Computed values

PET-OMat-S (machine-learned potential) predicts that MgPtY (No. 189) (remark: without LO-TO splitting) has a highest zone-center phonon of 287 cm⁻¹.
r2SCAN predicts that Mo3Ti3C2N4 (No. 164) has a density of states within about 0.4 eV of the Fermi level of 0.430 states/eV per atom.
PBE+U predicts that Cr2ReO6 (No. 136) has a formation energy of -2.2 eV per atom.
PBE predicts that thiospinel iron thiochromite (at 2 GPa) has a lattice constant a of 9.822 Å, a density of 4.039 g/cm³, a mean distance to the nearest neighbour of 2.293 Å, a shortest distance from S to its first shell of neighbours of 2.257 Å, a longest distance from S to its first shell of neighbours of 2.382 Å and a change in volume of -2.237 %. Experiment gives FeCr2S4 (daubréelite, Fd-3m) at ambient pressure a density of 3.866 g/cm³ (X-ray density). Experiment gives FeCr2S4 (spinel, Fd-3m) at ambient pressure a = 9.97 Å.
GLLB-SC gives PbF2 (Fm-3m) (remark: doubtful) a hole mass (harmonic mean over directions) of 6.189 m_e.
Tersoff (force field) predicts that zincblende gallium mononitride (+2.25% uniaxial strain along [111], other dimensions held) has an energy relative to the unstrained cell of 6.650 meV/atom and a uniaxial stress, positive in tension of 8.212 GPa.
SevenNet-0 (machine-learned potential) predicts that ordered In0.5Al0.5P0.5Sb0.5 (No. 160) has a volume of 28 Å³ per atom.
PET-MAD-S 1.6 (machine-learned potential) predicts that silver gallium ditelluride (No. 122) has a volume of 31 Å³ per atom. In the lab, it shows a volume of 29.51 Å³/atom (diffraction).
r²SCAN+rVV10 gives CuIn (R-3m) a calculated band gap of 0.0 eV.
PBEsol gives epsilon-FeSi (P213) (+1.6% uniaxial strain along [111]) a volume of 11 Å³ per atom.
rev-vdW-DF2 gives ordered W0.25Mo0.75Te2 (No. 44) (+0.5% uniaxial strain along [100]) (remark: doubtful: the k-points may have missed a band edge, or a crossing of bands) an electron effective mass of 0.50 electron masses.
PBEsol predicts that B1 indium mononitride (-2.25% biaxial strain in the (001) plane) has a density of 8.776 g/cm³, a mean distance to the nearest neighbour of 2.268 Å, a shortest distance from N to its first shell of neighbours of 2.268 Å, a longest distance from N to its first shell of neighbours of 2.369 Å and a strain normal to the (001) plane of 2.084 %. Experiment gives unstrained InN (wurtzite, P63mc) a density of 6810 kg/m³, or 6.81 g/cm³ (300 K).
PBE predicts that perovskite lanthanum scandium oxide has a hole mass (harmonic mean over directions) of 1.049 m_e.
SevenNet-0 (machine-learned potential) gives ordered Hf0.5Zr0.5O2 (No. 12) (on the lattice of HfTiO4) (remark: without LO-TO splitting) a highest zone-center phonon of 906 cm⁻¹.
r2SCAN gives ScAsO4 (I-4) (remark: without LO-TO splitting) a highest zone-center phonon of 974 cm⁻¹.
PW91 predicts that ordered Rb2K0.5Na0.5AuO (No. 123) (-3% biaxial strain in the (001) plane) has a calculated band gap of 0.2 eV.
PBEsol gives NiAs-type titanium monoarsenide a volume of 17 Å³ per atom.
PBEsol gives Pb3C2Ge (No. 156) (at 3 GPa) a volume of 21 Å³ per atom.
HSE06 predicts that MnCsAs2Te7 (No. 5) has a largest spin moment on one atom of 3.821 μB.
PBEsol predicts that Co6HfGe6 (No. 191) (-1.2% biaxial strain in the (0001) plane) has a strain normal to the (0001) plane of 0.628 %.
SevenNet-0 (machine-learned potential) gives Co5Ir (No. 12) (remark: without LO-TO splitting) a highest zone-center phonon of 252 cm⁻¹.
PBEsol gives AgNaH2O2 (No. 6) a lattice constant a of 3.348 Å, a lattice constant b of 3.421 Å, a lattice constant c of 5.648 Å, a density of 4.362 g/cm³, a mean distance to the nearest neighbour of 1.443 Å and a β of the conventional cell of 104.0 °.
PBE gives NbHfCN (No. 160) a density of states within about 0.2 eV of the Fermi level of 0.325 states/eV per atom and a mean Fermi velocity of 6.847 10⁵ m/s.
PBEsol predicts that GaLu4LiS8 (No. 216) has a density of 5.516 g/cm³, a mean distance to the nearest neighbour of 2.444 Å, a lattice constant a of 10.76 Å and a mean distance from the Ga site to its 4 nearest neighbours of 2.354 Å.
PBEsol predicts that ordered Ge1.5Si1.5N4 (No. 6) (at 4 GPa) has a volume of 11 Å³ per atom.
PBEsol gives GaAl5As6 (Pmm2) (remark: without LO-TO splitting) a highest zone-center phonon of 378 cm⁻¹.
PW91 predicts that AlRu2Mo (No. 225) has a calculated band gap of 0.0 eV.
PBEsol predicts that germanium(II) sulfide (No. 160) (-4.5% biaxial strain in the (0001) plane) has a lattice constant a of 3.590 Å, a density of 4.702 g/cm³, a mean distance to the nearest neighbour of 2.505 Å, a shortest distance from S to its first shell of neighbours of 2.505 Å and a strain normal to the (0001) plane of 5.757 %. In the lab, unstrained GeS (amorphous) shows a density of 3.31 g/cm³ (freshly precipitated powder).
PBEsol predicts that Sm123 (No. 47) (-1% biaxial strain in the (001) plane) has a lattice constant a of 3.765 Å, a lattice constant b of 3.836 Å, a lattice constant c of 11.63 Å, a density of 7.193 g/cm³, a mean distance to the nearest neighbour of 2.059 Å and a shortest distance from Sm to its first shell of neighbours of 2.387 Å. Experiment gives Ba2SmCu3O7 (Pmmm) a = 3.85, b = 3.906, c = 11.734 Å (diffraction, on the paper's own axes).
PBE gives CsBa2 (P63/mmc) (on the lattice of CsK2) a density of states within about 0.4 eV of the Fermi level of 1.568 states/eV per atom.
PBE predicts that ordered PbHf0.5Ti0.5O3 (No. 123) has a formation energy of -2.4 eV per atom.
PBE predicts that hexagonal tungsten mononitride (No. 187) (-1.5% biaxial strain in the (11-20) plane) has a volume of 10 Å³ per atom. Measurements on unstrained WN (P-6m2) find a volume of 10.23 Å³/atom (diffraction).